First-principles data

| crystal | symmetry | system | observed | theory | remark | result |
|---|---|---|---|---|---|---|
| ZnIn2Se4 | Aem2 | - | - | PW91 | - | ΔE_f -0.62 eV atom⁻¹ |
| HfZrS4(100) surface | I-4m2 | t_film = 10.1 Å | - | SCAN | - | electron affinity (EA) 5.10 eV |
| NbSiC2(11-20) surface | R3m | t_film = 6.4 Å | - | GGA-PBEsol | - | electron affinity (EA) 4.11 eV |
| ScGaN2 | R-3m | neutral vacancy on the Ga sublattice, pure-element reservoirs, 28-atom supercell | - | PET-OMat-S (machine-learned potential) | - | defect formation energy 4.96 eV |
| Co2NiSi6 | P-3m1 | - | - | GGA-PBEsol | - | length of lattice vector a 3.761 Å; c 9.257 Å; mass density 5.054 g/cm³; mean nearest-neighbour (NN) spacing 2.285 Å; shortest interatomic distance d_min 2.266 Å |
| Cs2FI(11-20) surface | R-3m | t_film = 9.6 Å | - | GGA-PBE | - | mean nearest-neighbour (NN) spacing 3.095 Å; slab thickness d between the centres of the outermost atoms 9.399 Å; shortest interatomic distance d_min 2.822 Å |
| YIn2GaO6 | R3 | neutral vacancy on the In sublattice (site 1 of 2), 40-atom supercell | - | GGA-PBE | - | net magnetic moment of the simulation cell (spin only) 3 μB; maximum local spin moment 0.458 μB |
| ZrSn3Se8 | P-3m1 | - | - | LDA | - | average volume per atom 24.5 Å³/atom |
| InGaO3 | Cm | - | InGaO3 (P63/mmc): volume 11.42 Å³/atom (diffraction) | SevenNet-l3i5 (machine-learned potential) | - | average volume per atom 12.5 Å³/atom |
| Ga2SeS | R3m | - | - | PBE+D3(BJ) | - | average volume per atom 23.1 Å³/atom |
| La2Zr2O7 pyrochlore | - | Cl at the O position (next to 4 La), 1 out of 28 | - | GGA-PBE | - | energy of substitution 6.29 eV |
| Hf3ZrO8 | Pmm2 | - | - | revTPSS | - | calculated largest gap near E_F 4.520 eV; calculated energy gap between occupied and unoccupied states 4.520 eV |
| RhGe | Pnma | (100) surface, 11.3 Å film | - | r²SCAN | doubtful: it includes the strain energy of another functional's geometry | γ_surf 2.16 J/m2 |
| wurtzite AlN(11-20) surface | - | t_film = 9.3 Å | AlN (P63mc): ionisation energy 9.5 eV (air-exposed epitaxial film, unchanged after sputter and anneal, synchrotron ARUPS) | GGA-PBE | - | valence band maximum below the vacuum level 5.84 eV |
| HfSnGe2O8 | Cmm2 | - | - | HSE06 | - | calculated largest gap near E_F 3.693 eV; calculated energy gap between occupied and unoccupied states 3.693 eV |
| TaNbSSe3 | P3m1 | neutral vacancy on the Se sublattice (site 1 of 6), 36-atom supercell | - | GGA-PBE | doubtful | density of states N(E) averaged over approximately E_F ± 0.4 eV 0.606 states/eV per atom |
| HfTiS2Se2 | P2/m | neutral interstitial Ti, pure-element reservoirs, 24-atom supercell | - | PET-OMat-S (machine-learned potential) | doubtful: it includes the strain energy of another functional's geometry | defect formation energy -1.86 eV |
| PbSb2O6 | P-31m | W substituting for Sb, 1 in 12 | - | r²SCAN | doubtful | energy of substitution -1.73 eV |
| MgGeBr6 | R3 | - | - | PBE+D3(BJ) | - | average volume per atom 28.3 Å³/atom |
| Mg5S3Se2 | R3m | (11-20) surface, 6.2 Å film | - | rSCAN | - | electron affinity (EA) 2.99 eV |
| In2AlNP2 | P3m1 | (11-20) surface, 7.7 Å film | - | RPBE | - | valence band maximum below the vacuum level 5.24 eV |
| Ga3AlAs4 | Pm | - | Ga0.75Al0.25As (alloy, F-43m): band gap 1.81 eV (film, 300 K, direct, reflectivity) | GGA-PBE | - | calculated band gap 0.76 eV |
| Nb | Im-3m | (001) surface, 4.9 Å film | work function 4.02 eV (bcc, single crystal, (001) face) | r2SCAN+SOC | - | E_vac − E_F 3.62 eV |
| AlInCO | P3m1 | - | - | GGA-PBEsol | doubtful: the cell and its end members may not have kept one structure | formation energy referenced to the P3m1 phases of In2CO and Al2CO 226.2 meV/atom |
| KScBr4(010) surface | Cmmm | t_film = 10.6 Å | - | GGA-PBE | - | mean nearest-neighbour (NN) spacing 2.765 Å; slab thickness d between the centres of the outermost atoms 9.335 Å; shortest interatomic distance d_min 2.622 Å |
| HfO2 | Pca21 | neutral O vacancy (4-fold site), 24-atom cell, O-rich | - | r²SCAN | doubtful | defect formation energy 6.59 eV |
| hcp Rh | P63/mmc | (0001) surface, 10.8 Å film | - | MACE-MPA-0 (machine-learned potential) | - | γ_surf 1.83 J/m2 |
| KIn2Ga2(100) surface | I4/mmm | t_film = 9.2 Å | - | GGA-PBE | doubtful | density of states N(E) averaged over approximately E_F ± 0.2 eV 0.457 states/eV per atom |
| TiWTaC3(11-20) surface | P3m1 | t_film = 7.7 Å | - | MACE-MPA-0 (machine-learned potential) | - | γ_surf 2.68 J/m2 |
| In3GaSb4 | Cm | - | - | PET-MAD-S 1.6 (machine-learned potential) | without LO-TO splitting | highest optical phonon frequency at Γ 200 cm^-1 |
| Ge2N2O | Cm | F at the O position, 1 out of 6 | - | GGA-PBEsol | - | length of lattice vector a 5.846 Å; length of lattice vector b 9.506 Å; c 5.177 Å; average distance from the impurity site to the 2 nearest atoms 1.957 Å; volumetric strain based on volume per atom 2.994 % |
| PdAuSn8 | C222 | - | - | r²SCAN | doubtful: it includes the strain energy of another functional's geometry | ΔE_f -0.06 eV atom⁻¹ |